Simulation summary

CoBiAsO5 in P-1, neutral O vacancy (site 1 of 5), 32-atom cell, chemical potentials of the pure elements
functional: r2SCAN meta-GGA
formation enthalpy: 2.66 eV

double perovskite Ba2LiOsO6, neutral Li antisite on the Os site, 40-atom cell, chemical potentials of the pure elements
functional: AM05
remark: doubtful: it includes the strain energy of another functional's geometry
formation enthalpy: 7.18 eV

lead dioxide in Pnma, Ir replacing Pb, 1 out of 8
functional: DFT-LDA
remark: doubtful: it includes the strain energy of another functional's geometry
substitution energy: -0.38 eV

RuFeTe4 in P2/m
functional: HISS
calculated largest eigenvalue gap in the neighborhood of the Fermi level: 1.308 eV
calculated occupied-unoccupied gap: 1.308 eV

V2Ni13 in P-1
functional: vdW-DF2
N(E) within ~0.4 eV of E_F: 1.283 states/eV per atom

MgHg3Te4 in Pmn21, neutral Te vacancy (site 3 of 3), 32-atom cell, chemical potentials of the pure elements
functional: r2SCAN meta-GGA
formation enthalpy: 1.56 eV

(101)-oriented Zr8Au surface in I4/mmm, 11.6 Å thick film
functional: r2SCAN meta-GGA
average nearest-neighbor distance: 2.940 angstrom
z_max − z_min of the slab's atomic positions: 10.44 angstrom
shortest interatomic contact: 2.823 angstrom

ZrReSe4, In replacing Re in a sheet, 1 out of 6
functional: r2SCAN meta-GGA
N(E) within ~0.4 eV of E_F: 0.405 states/eV per atom

AlBrI2 in Cm, neutral Al interstitial, 36-atom cell, chemical potentials of the pure elements
functional: PBEsol+D3
remark: doubtful: it includes the strain energy of another functional's geometry
formation enthalpy: 2.29 eV

InNiO3 in R3c
functional: MGGAC
max. atomic spin moment m_s: 1.080 μ_B

Hg2Zn4S3Se3 in P1, Cl substituting for S (site 2 of 3), 1 in 6
functional: PET-OMAD-S (machine-learned potential)
substitution energy: 0.17 eV

La4P3F in Cmmm, O replacing P (site 1 of 2), 1 out of 12
functional: optPBE-vdW
N(E) within ~0.4 eV of E_F: 0.472 states/eV per atom

bismuth tantalate in Cm
functional: HISS
calculated E_g (direct): 5.415 eV
expt.: BiTaO4 (P-1): band gap 2.77 eV (powder, UV-visible diffuse reflectance)

(110)-oriented silver chloride surface in P42/mnm, 17.5 Å thick film
functional: OFR2
remark: doubtful: the cells may differ in a second way, such as a distortion that only some of them made, so their differences needn't come from the stated change
electron affinity χ: 4.64 eV
expt.: AgCl (Fm-3m): electron affinity 3 eV

Sc2Ge in P4/nmm
functional: HSE06 hybrid DFT
N(E) within ~0.4 eV of E_F: 0.393 states/eV per atom

(100)-oriented SrRhGa3 surface in I4mm, 10.8 Å thick film
functional: r2SCAN+SOC
remark: doubtful: it includes the strain energy of another functional's geometry
E_surf: 0.98 J m-2

purple plague (AuAl2) in Fm-3m, Ni replacing Au, 1 out of 8
functional: r2SCAN meta-GGA
substitution energy: 0.06 eV

(10-10)-oriented Sc6IrAs2 surface in P-62m, 6.3 Å thick film
functional: BEEF-vdW
N(E) within ~0.2 eV of E_F: 1.085 states/eV per atom

Si6C5Ge in Pm, B substituting for C (site 3 of 5), 1 in 10
functional: r2SCAN+SOC
remark: doubtful: it includes the strain energy of another functional's geometry
substitution energy: 0.37 eV

AcRhH6 in R-3m, Ti replacing Rh, 1 out of 4
functional: r2SCAN meta-GGA
total spin moment m_s of the cell: 1 μ_B
max. atomic spin moment m_s: 0.541 μ_B

Fe2SSe in P4mm
functional: r2SCAN+rVV10
remark: doubtful
N(E) within ~0.4 eV of E_F: 0.628 states/eV per atom

WV2IrO8 in Imm2, (100) surface, 9.8 Å film
functional: DFT (PBEsol)
N(E) within ~0.2 eV of E_F: 0.236 states/eV per atom
spin polarisation in the vicinity of the Fermi level: 20.44 %
max. atomic spin moment m_s: 1.232 μ_B

RuPdZnGa in F-43m, neutral Ru antisite on the Zn site, 32-atom cell, chemical potentials of the pure elements
functional: HSE06 hybrid DFT
remark: doubtful: it includes the strain energy of another functional's geometry
formation enthalpy: 2.35 eV

RhCu5, (010)-oriented film, ca. 7 Å thick, outermost copper exchanged for silver
functional: DFT (PBEsol)
N(E) within ~0.2 eV of E_F: 0.525 states/eV per atom